{"formula": "barium niobium titanium oxide (Ba2NbTiO6)", "sg": "P4/mmm", "xc": "DFT (PBE)", "electronic density of states near the Fermi level (within about 0.2 eV) [states/eV per atom]": 0.201}
{"formula": "alpha-V2O5", "case": "-3.6% biaxial strain in the (001) plane, other dimensions held", "xc": "r2SCAN meta-GGA", "nearest-neighbor distance averaged over all atoms [angstrom]": 1.679, "shortest bond length from V to its first coordination sphere [angstrom]": 1.588, "maximum distance from V to its first-shell neighbors [angstrom]": 1.995}
{"formula": "L12 GaFe3", "xc": "PET-OMat-S (machine-learned potential)", "lowest optical phonon frequency at Γ (imaginary shown as negative) [1/cm]": 181.1}
{"formula": "Ti2PbCaO5Se", "sg": "Amm2", "xc": "DFT (PBE)", "remark": "doubtful", "electron effective mass m* [m_e]": 0.96}
{"formula": "lithium bismuth oxide (LiBiO3)", "sg": "R-3", "xc": "DFT (PBEsol)", "atomic volume [Å³ per atom]": 12.5}
{"formula": "Sb2Te3", "case": "two-dimensional structure", "xc": "DFT (PBE)", "electron affinity χ [eV]": 4.03}
{"formula": "BN", "sg": "F-43m", "xc": "B3LYP", "computed energy band gap [eV]": 6.57, "measured": "band gap = 6.4 eV (zincblende, 300 K, indirect)"}
{"formula": "MnP-type FeAs", "case": "at 5 GPa", "xc": "DFT (PBE)", "magnetic moment [Bohr magnetons per atom]": 0.00}
{"formula": "nordenskiöldine (CaB2SnO6)", "xc": "DFT (PBEsol)", "lowest optical phonon frequency at Γ (imaginary shown as negative) [1/cm]": 164.0, "average ε∞": 3.327, "directionally averaged long-wavelength refractive index": 1.824, "birefringence (ne − no)": -0.145, "measured": "refractive index = 1.778 (at 589 nm, in the basal plane, mineral optical data), size of the birefringence = 0.118 (nordenskioldine)"}
{"formula": "CSi3", "sg": "P3m1", "xc": "Tersoff (force field)", "atomic volume [Å³ per atom]": 14.5}
{"formula": "strontium niobium titanium oxide (Sr2NbTiO6)", "sg": "P4/mmm", "case": "+4.5% biaxial strain in the (001) plane", "xc": "DFT (PBEsol)", "atomic volume [Å³ per atom]": 13.3}
{"formula": "orthorhombic NbPO5", "sg": "Pnma", "xc": "DFT (PBEsol)", "remark": "doubtful", "hole eff. mass (directional harmonic avg.) [m_e]": 1.904}
{"formula": "potassium rubidium lead oxide (KRbPb2O3)", "sg": "R-3m", "xc": "MACE-MPA-0 (machine-learned potential)", "incompressibility [GPa]": 17}
{"formula": "CaZnTe2", "sg": "R-3m", "xc": "vdW-DF-cx", "incompressibility [GPa]": 51}
{"formula": "scandium cadmium vanadium oxide (ScCd2VO6)", "sg": "P4/mmm", "xc": "PW91", "remark": "doubtful: it includes the strain energy of another functional's geometry", "enthalpy of formation [eV per atom]": -1.96}
{"formula": "Co2NiSi6", "sg": "P-3m1", "xc": "DFT-LDA", "atomic volume [Å³ per atom]": 12.4}
{"formula": "V2ReRu", "sg": "Fm-3m", "xc": "MS2", "remark": "without LO-TO splitting", "highest-frequency Γ mode without LO–TO splitting [1/cm]": 334}
{"formula": "rubidium lithium niobium selenide (RbLiNb2Se6)", "sg": "R32", "xc": "PET-MAD-S 1.6 (machine-learned potential)", "atomic volume [Å³ per atom]": 24.9}
{"formula": "iron chromium germanide (FeCrGe)", "sg": "P63/mmc", "xc": "DFT (PBE)", "remark": "doubtful: it includes the strain energy of another functional's geometry", "enthalpy of formation [eV per atom]": 0.09}
{"formula": "Co2SiO4", "sg": "Fd-3m", "case": "+1% uniaxial strain along [001]", "xc": "DFT (PBE)", "atomic volume [Å³ per atom]": 9.7, "measured": "unstrained Co2SiO4 (Pnma): volume = 10.57 Å³/atom (diffraction)"}
{"formula": "Ge2TeSe", "sg": "Pmc21", "xc": "r2SCAN+rVV10", "remark": "doubtful: it includes the strain energy of another functional's geometry", "enthalpy of formation [eV per atom]": -0.09}
{"formula": "lithium lanthanum niobium oxide (LiLaNb2O7)", "sg": "I-4m2", "xc": "HSE06 hybrid DFT", "computed direct band gap [eV]": 3.330}
{"formula": "zincblende SnGe", "xc": "r2SCAN meta-GGA", "isotropic shear modulus μ (Hill approximation) [GPa]": 35.84, "E_Hill [GPa]": 88.23, "single-crystal elastic constant C11 [GPa]": 88.78, "single-crystal elastic constant C12 [GPa]": 37.58, "single-crystal elastic constant C44 [GPa]": 44.90}
{"formula": "manganese copper antimonide (MnCu7Sb4)", "sg": "Amm2", "case": "-2% uniaxial strain along [001]", "xc": "PET-OMat-S (machine-learned potential)", "atomic volume [Å³ per atom]": 16.6}